Simulation summary

According to PET-OMat-S (machine-learned potential), hexagonal CrPt5 [P-62m] has a compression modulus of 219 GPa. According to GGA-PBEsol, Pd [Cmcm] has an atomic volume of 14.6 Å³/atom. As measured, Pd (Fm-3m) has a volume of 14.71 Å³/atom (diffraction). According to r²SCAN, trigonal Ru2CoAg [P3m1] has a magnetic moment per atom of 0.42 Bohr magnetons per atom. According to GGA-PBEsol, a neutral Se interstitial (Se_i) in triclinic ordered ZnS0.125Se0.875 [P1] (32-atom cell, from the pure elements) has an E_form of 2.19 eV. At the r²SCAN level, a neutral B-site vacancy (VB) in tetragonal HfFe2B2 [I4/mmm] (40-atom cell) shows a density of states within about 0.4 eV of the Fermi energy of 0.399 states/eV per atom, a spin polarization near EF of 0.44 %, a net spin magnetisation per cell of 1.696 Bohr magnetons and a largest local magnetic moment (spin contribution) of 2.184 Bohr magnetons. At the HSE level, a (11-20)-oriented surface of trigonal ordered MgSe0.5Te0.5 [P3m1] (6.6 Å film) shows an E_vac − E_VBM of 6.35 eV. At the r²SCAN level, rhombohedral RhCoPt2 [R-3m] (remark: doubtful) shows an E_f of -0.04 eV/atom. According to HSE12s, the (11-20) surface of Co2AgCu [R3m] (7.8 Å film) (remark: doubtful: the run may have ended in a false, metastable or unconverged electronic or spin state) has a density of states within about 0.2 eV of the Fermi energy of 0.262 states/eV per atom, a spin polarization near EF of -2.51 % and a largest local magnetic moment (spin contribution) of 2.513 Bohr magnetons. According to HSE, a (010)-oriented surface of monoclinic Cs2BeO2 [C2/m] (8.8 Å film) has a computed band gap of 2.81 eV. According to GGA-PBEsol, the (010) surface of Pb4SSe3 [C2/m] (6.4 Å film) has a surface energy of 0.56 J/m2. At the DFT-LDA level, trigonal In2Sn7 [P-31m] shows a computed band gap of 0.00 eV. At the WC level, tetragonal ordered Ta0.5Nb2.5W [I4/mmm] shows a density of states within about 0.2 eV of the Fermi energy of 1.086 states/eV per atom. At the PET-OMAD-S (machine-learned potential) level, Cd incorporated on the Al sublattice (CdAl) in cubic Nb6WAl [Pm-3] (1 in 4) shows a ΔE_sub of 1.26 eV. According to r²SCAN, orthorhombic ordered Ta0.25Nb0.75N [Amm2] has a length of lattice vector a of 2.948 Å, a lattice constant b of 5.758 Å and a unit-cell parameter c of 10.22 Å. According to r²SCAN, orthorhombic Sc3GaO [Cmcm] has a ρ of 4.399 g/cc, an average nearest-neighbour interatomic distance of 2.362 Å, a length of lattice vector a of 3.357 Å, a lattice constant b of 11.38 Å, a unit-cell parameter c of 8.721 Å and an average nearest-neighbor distance around Sc (CN = 2) of 2.248 Å. At the GGA-PBEsol level, orthorhombic TiV2Ir [Ama2] shows a Debye characteristic temperature from elastic data of 449.0 K. According to r2SCAN+SOC, a (010)-oriented surface of orthorhombic TaRhP [Pnma] (7.5 Å film) has a density of states within about 0.2 eV of the Fermi energy of 0.632 states/eV per atom. At the GGA-PBEsol level, a (110)-oriented surface of L21 ZrCo2Al (6.4 Å film) shows a largest local magnetic moment (spin contribution) of 0.000 Bohr magnetons. According to HISS, the (010) surface of Rb2HOBr [P21/m] (8.8 Å film) has a computed min. direct gap of 5.347 eV. At the DFT-LDA level, a neutral Br vacancy in Sb4O5Br2 [P21/c] (44-atom cell, from the pure elements) (remark: doubtful: it includes the strain energy of another functional's geometry) shows an E_form of 3.30 eV. At the WC level, a (100)-oriented surface of orthorhombic LaAuGaAl2 [Imm2] (4.3 Å film) (remark: doubtful: it includes the strain energy of another functional's geometry) shows a surface energy of 1.35 J/m2. According to r²SCAN, orthorhombic GeSi6C [Amm2] has a density of states within about 0.4 eV of the Fermi energy of 0.093 states/eV per atom. At the GGA-PBEsol level, the (110) surface of Zr2Ti2CrN5 [I4/mmm] (6.6 Å film) shows a density of states within about 0.2 eV of the Fermi energy of 0.328 states/eV per atom, a spin polarization near EF of -5.55 % and a largest local magnetic moment (spin contribution) of 2.644 Bohr magnetons. At the GGA-PBEsol level, triclinic ordered LiGaSTe0.75Se0.25 [P1] shows an electron effective mass m* of 0.31 m_0. According to r²SCAN, a (001)-cut slab of Au2Ga5 (about 10 Å thick (on the ordered crystal's own axes)) has a density of states within about 0.2 eV of the Fermi energy of 0.301 states/eV per atom. At the MS-B86bl level, Sb incorporated on the P sublattice (SbP) (3-fold site) in monoclinic BaP3 [C2/m] (1 in 24) (remark: doubtful: it includes the strain energy of another functional's geometry) shows a ΔE_sub of 0.79 eV. According to GGA-PBEsol, Ga substituting for Sb (4-fold site) in Sr2PdCu4Sb3 [C222] (1 in 9) has a density of states within about 0.4 eV of the Fermi energy of 0.309 states/eV per atom. At the BEEF-vdW level, monoclinic ordered Cd0.75Zn0.25S0.25Te0.5Se0.25 [Pm] shows an atomic volume of 31.1 Å³/atom. At the HISS level, Sr substituting for Ba in BaYIn2 [P4/mmm] (1 in 8) shows a density of states within about 0.4 eV of the Fermi energy of 0.508 states/eV per atom. At the MVS level, a (111)-cut slab of YbTl3 (about 8 Å thick, with Pt for the outermost Tl) (remark: 4f levels left out) shows a computed band gap of 0.00 eV. At the rVV10 level, a (010)-oriented surface of monoclinic HgSbTeI [Cm] (4.2 Å film) shows a computed band gap of 1.56 eV. At the HSE12 level, a (110)-oriented surface of monoclinic Ta9Nb2 [C2/m] (8.9 Å film) shows a computed band gap of 0.00 eV.